Calculated properties

Task: estimate the DFT (PBEsol) result for wurtzite aluminum arsenide (remark: without LO-TO splitting).
Answer: highest-frequency Γ mode without LO–TO splitting 357 cm-1
As measured, AlAs (zinc blende, F-43m) has a highest zone-centre phonon of 363 cm⁻¹ (Raman).

Q: What does SevenNet-0 (machine-learned potential) give for PtRuMoW in No. 40 (remark: without LO-TO splitting)?
A: The highest-frequency Γ mode without LO–TO splitting is 275 cm-1.

Task: estimate the DFT (r2SCAN) result for W3SiGe5 in C2 (+3.6% shear strain between [001] and [010]) (remark: without LO-TO splitting).
Answer: highest-frequency Γ mode without LO–TO splitting 355 cm-1

Task: estimate the DFT (r2SCAN) result for SnSc2MgO6 in No. 146 (at 12 GPa) (remark: without LO-TO splitting).
Answer: highest-frequency Γ mode without LO–TO splitting 701 cm-1

Q: What does EAM (force field) give for CuMo5 in Cmmm (remark: without LO-TO splitting)?
A: The highest-frequency Γ mode without LO–TO splitting is 279 cm-1.

Q: What does DFT (r2SCAN) give for Cd2AsI in No. 122 (at 3 GPa) (remark: without LO-TO splitting)?
A: The highest-frequency Γ mode without LO–TO splitting is 266 cm-1.

Q: What does DFT (PBEsol) give for TlPtNb in No. 216 (remark: without LO-TO splitting)?
A: The highest-frequency Γ mode without LO–TO splitting is 180 cm-1.

Q: What does PET-OMat-S (machine-learned potential) give for TaPt8 in I4/mmm (-0.8% uniaxial strain along [100]) (remark: without LO-TO splitting)?
A: The highest-frequency Γ mode without LO–TO splitting is 173 cm-1.

Q: What does r²SCAN+rVV10 give for Sn3GeSe4 in No. 6 (-0.75% uniaxial strain along [010]) (remark: without LO-TO splitting)?
A: The highest-frequency Γ mode without LO–TO splitting is 212 cm-1.

Task: estimate the HISS result for InSr2O3F in No. 129 (remark: without LO-TO splitting).
Answer: highest-frequency Γ mode without LO–TO splitting 675 cm-1

Q: What does hybrid DFT (HSE06) give for FeReB2 in No. 38 (remark: doubtful; without LO-TO splitting)?
A: The highest-frequency Γ mode without LO–TO splitting is 741 cm-1.

Task: estimate the DFT (r2SCAN) result for TiFeTe in F-43m (remark: without LO-TO splitting).
Answer: highest-frequency Γ mode without LO–TO splitting 268 cm-1

Q: What does DFT (LDA) give for SiSn in P63mc (remark: without LO-TO splitting)?
A: The highest-frequency Γ mode without LO–TO splitting is 360 cm-1.

Task: estimate the SevenNet-l3i5 (machine-learned potential) result for Al2GeS in I-42d (-1% biaxial strain in the (110) plane) (remark: without LO-TO splitting).
Answer: highest-frequency Γ mode without LO–TO splitting 324 cm-1

Q: What does PET-OMat-S (machine-learned potential) give for WMo3N2 in No. 25 (+2% uniaxial strain along [001]) (remark: without LO-TO splitting)?
A: The highest-frequency Γ mode without LO–TO splitting is 556 cm-1.

Task: estimate the DFT (r2SCAN) result for Ge3SSe2 in C2/c (remark: without LO-TO splitting).
Answer: highest-frequency Γ mode without LO–TO splitting 189 cm-1

Task: estimate the vdW-DF2 result for gamma-magnesium orthogermanate (-1.5% uniaxial strain along [001]) (remark: without LO-TO splitting).
Answer: highest-frequency Γ mode without LO–TO splitting 686 cm-1
When unstrained Mg2GeO4 (Fd-3m) is measured, the highest zone-centre phonon is 777 cm⁻¹ (powder, Raman).

Task: estimate the DFT (PBEsol) result for PdWTiHf in No. 99 (remark: without LO-TO splitting).
Answer: highest-frequency Γ mode without LO–TO splitting 276 cm-1

Task: estimate the DFT (PBEsol) result for CuGe2P3 in Imm2 (remark: without LO-TO splitting).
Answer: highest-frequency Γ mode without LO–TO splitting 394 cm-1

Task: estimate the MACE-MPA-0 (machine-learned potential) result for Co2MoTa in No. 47 (remark: without LO-TO splitting).
Answer: highest-frequency Γ mode without LO–TO splitting 215 cm-1

Task: estimate the DFT (PBEsol) result for Ag2CaBaTe2F2 in No. 99 (at 1 GPa) (remark: without LO-TO splitting).
Answer: highest-frequency Γ mode without LO–TO splitting 257 cm-1

Q: What does DFT (PBEsol) give for BiIn2Ni4Ti4Sb in No. 82 (-1.5% biaxial strain in the (001) plane, other dimensions held) (remark: without LO-TO splitting)?
A: The highest-frequency Γ mode without LO–TO splitting is 282 cm-1.

Q: What does PET-OMat-S (machine-learned potential) give for HgZn2LaSi in No. 107 (remark: without LO-TO splitting)?
A: The highest-frequency Γ mode without LO–TO splitting is 280 cm-1.

Task: estimate the PET-OMat-S (machine-learned potential) result for Al5Ga2As2Sb5 in No. 160 (+1.2% uniaxial strain along [0001]) (remark: without LO-TO splitting).
Answer: highest-frequency Γ mode without LO–TO splitting 342 cm-1

Task: estimate the r²SCAN+D3(BJ) result for Ruddlesden-Popper ZrBa2O4 in No. 139 (at 12 GPa) (remark: without LO-TO splitting).
Answer: highest-frequency Γ mode without LO–TO splitting 621 cm-1

Task: estimate the HSE12s result for GaNi4Lu in No. 216 (remark: without LO-TO splitting).
Answer: highest-frequency Γ mode without LO–TO splitting 347 cm-1

Q: What does hybrid DFT (HSE06) give for AlZnPdRh in No. 99 (-1.5% uniaxial strain along [110]) (remark: without LO-TO splitting)?
A: The highest-frequency Γ mode without LO–TO splitting is 338 cm-1.

Q: What does MACE-MPA-0 (machine-learned potential) give for alpha-VSr2O4 (remark: without LO-TO splitting)?
A: The highest-frequency Γ mode without LO–TO splitting is 455 cm-1.
In experiments on VSr2O4 (I4/mmm), the highest zone-centre phonon is 605 cm⁻¹ (polycrystal, 280 K, Lorentz fit to infrared reflectivity).

Q: What does DFT (r2SCAN) give for LaLi2S3 in No. 164 (remark: without LO-TO splitting)?
A: The highest-frequency Γ mode without LO–TO splitting is 268 cm-1.

Q: What does SevenNet-0 (machine-learned potential) give for VW2Ta3 in No. 123 (remark: without LO-TO splitting)?
A: The highest-frequency Γ mode without LO–TO splitting is 192 cm-1.

Q: What does hybrid DFT (HSE06) give for FeNbHf in No. 74 (remark: without LO-TO splitting)?
A: The highest-frequency Γ mode without LO–TO splitting is 315 cm-1.

Task: estimate the PET-OMat-S (machine-learned potential) result for Ni5GeGa in No. 123 (remark: without LO-TO splitting).
Answer: highest-frequency Γ mode without LO–TO splitting 288 cm-1